PET-OMat-S (machine-learned potential) run on CoNi3Ge2 (space group No. 156) finished: elastic tensor component C44 = 37.54 GPa, Poisson's ratio νH in the Hill approximation = 0.378, polycrystalline P-wave velocity = 5.221 km/s, speed of sound (shear waves, polycrystal) = 2.312 km/s, ΘD (elastic) = 341.4 K
MACE-MPA-0+D3(BJ) (machine-learned potential) run on SnZrO3 (space group No. 99) finished: ΔEf = -2.59 eV/atom
DFT (PBEsol) run on KAlBiH (space group No. 156) finished: elastic tensor component C13 = 10.85 GPa, elastic tensor component C33 = 25.02 GPa, elastic tensor component C44 = 13.17 GPa, Poisson's ratio νH in the Hill approximation = 0.234, polycrystalline P-wave velocity = 3.162 km/s, speed of sound (shear waves, polycrystal) = 1.863 km/s
r2SCAN meta-GGA run on Sc2ZrTiCo4 (space group No. 123), +3.6% (100) biaxial strain, out-of-plane dimension fixed (remark: doubtful) finished: mean nearest-neighbour distance = 2.716 Å, shortest Ti–X distance (X in the first shell) = 2.692 Å, longest Ti–neighbour distance in the first coordination sphere = 2.768 Å
r2SCAN meta-GGA run on Mn2P2O7 (space group C2/m), on the lattice of Co2P2O7 finished: magnetization M = 0.91 μ_B/atom
r2SCAN meta-GGA run on La3Au2Pb4 (space group C2/m) finished: ΔEf = -0.71 eV/atom
SOGGA run on Hf3Nb4N7 (space group No. 166), at 6 gigapascals finished: D(E) averaged from about 0.4 eV below to about 0.4 eV above EF = 0.387 states/eV per atom
EAM (force field) run on Pt5Ni7 (space group Cm) finished: G_VRH = 57.99 GPa, isotropic Young's modulus in the Voigt–Reuss–Hill (VRH) scheme = 158.8 GPa, Poisson's ratio νH in the Hill approximation = 0.369, polycrystalline P-wave velocity = 4.226 km/s, speed of sound (shear waves, polycrystal) = 1.925 km/s, ΘD (elastic) = 280.2 K
r2SCAN meta-GGA run on Cd3Zn3S2Se4 (space group No. 156) finished: G_VRH = 21.03 GPa, isotropic Young's modulus in the Voigt–Reuss–Hill (VRH) scheme = 56.56 GPa, elastic tensor component C11 = 88.39 GPa, elastic tensor component C12 = 46.92 GPa, elastic tensor component C13 = 40.46 GPa
DFT-LDA run on XeF2 (space group I4/mmm), at 8 GPa (remark: without LO-TO splitting) finished: top zone-centre optical mode = 513 cm^-1
r2SCANh run on Sr2CuGaO3S (space group No. 129), sheared by +5.4% between the [001] and [110] axes finished: theoretical direct band gap = 1.885 eV; vs expt.: unstrained Sr2CuGaO3S (P4/nmm): band gap 2.43 eV (powder, diffuse reflectance)
PBEsol+DMFT run on NiCoSi (space group No. 129) finished: maximum long-time d-shell magnetic moment in the paramagnetic phase = 0.295 Bohr magnetons, maximum instantaneous local moment of a d shell = 1.383 Bohr magnetons, effective mass enhancement = 1.469
GW (G0W0@PBE) run on CsKTi2O12I2 (space group C2) finished: theoretical direct band gap = 4.364 eV
WC run on Ru2As3P (space group No. 6) finished: theoretical bandgap energy = 0.32 eV
DFT (PBEsol) run on FeCo2Al4 (space group No. 139) finished: speed of sound (shear waves, polycrystal) = 4.438 km/s, ΘD (elastic) = 627.4 K
TPSS run on In4Al2N5P (space group No. 156) finished: theoretical bandgap energy = 0.00 eV
DFT (PBEsol) run on tungsten diarsenide (WAs2) (space group No. 140) finished: elastic tensor component C33 = 256.2 GPa, elastic tensor component C44 = 76.58 GPa, Poisson's ratio νH in the Hill approximation = 0.298, polycrystalline P-wave velocity = 5.041 km/s, speed of sound (shear waves, polycrystal) = 2.702 km/s, ΘD (elastic) = 352.7 K
DFT (PBEsol) run on NaTiSe4 (space group No. 14), +3% (010) biaxial strain finished: mean atomic volume = 24.4 Å3/atom; vs expt.: unstrained NaTiSe4 (P21/c): volume 23.86 Å³/atom (diffraction)
r2SCAN meta-GGA run on C16H4Cl4Bi4 (space group P-1) (remark: doubtful: it includes the strain energy of another functional's geometry) finished: ΔEf = 0.32 eV/atom
HISS run on Ru7Co (space group No. 225) finished: D(E) averaged from about 0.2 eV below to about 0.2 eV above EF = 0.745 states/eV per atom
HSE06 hybrid DFT run on ScTa2Ga4 (space group I4/mmm) finished: theoretical bandgap energy = 0.00 eV
HSE06@PBE run on InAlP2 (space group P-4m2), +3% uniaxial strain along [001] finished: theoretical direct band gap = 2.399 eV; vs expt.: Al0.5In0.5P (alloy, F-43m): smallest direct gap 2.69 eV (film, 5 K)
PET-OMat-S (machine-learned potential) run on Mn3NiAl4 (space group No. 12) (remark: doubtful: it relaxed to a cell whose proportions differ from the given one's by over 8%) finished: G_VRH = 60.90 GPa, isotropic Young's modulus in the Voigt–Reuss–Hill (VRH) scheme = 155.9 GPa, maximum zone-centre vibrational frequency of the computational cell = 377.4 cm^-1, Poisson's ratio νH in the Hill approximation = 0.280, polycrystalline P-wave velocity = 6.082 km/s, speed of sound (shear waves, polycrystal) = 3.360 km/s
HISS run on Heusler MnCo2Ge, -2% (111) biaxial strain (remark: doubtful) finished: mean atomic volume = 13.3 Å3/atom
rev-vdW-DF2 run on SiBiSe3 (space group No. 148) finished: ΔEf = -0.40 eV/atom
r2SCAN meta-GGA run on yttrium fluoride (YF3) (space group No. 59) (remark: doubtful) finished: hole effective mass mh* harmonically averaged over directions = 1.828 mₑ
DFT (PBEsol) run on TaTiSi (space group No. 129) finished: ΔEf = -0.55 eV/atom
DFT (PBEsol) run on Tl4CdHgS4 (space group No. 10) finished: hole effective mass mh* harmonically averaged over directions = 1.006 mₑ, G_VRH = 8.07 GPa, isotropic Young's modulus in the Voigt–Reuss–Hill (VRH) scheme = 21.29 GPa, median of the optical transition energies = 3.311 eV, Poisson's ratio νH in the Hill approximation = 0.319
revTPSS run on GaCuS2 (space group R-3m) finished: hole effective mass mh* harmonically averaged over directions = 0.642 mₑ; vs expt.: GaCuS2 (chalcopyrite, I-42d): hole mass 0.69 m_e
HSE06 hybrid DFT run on K2NiF4-type calcium orthogermanate, -1.5% (001) biaxial strain finished: (001) out-of-plane strain = 1.092 %
DFT (PBEsol) run on Mo4Ru5Ag (space group No. 12) finished: compression modulus = 277 GPa
DFT (PBEsol) run on Ag2InF5 (space group No. 63), -1% (010) biaxial strain finished: theoretical bandgap energy = 0.80 eV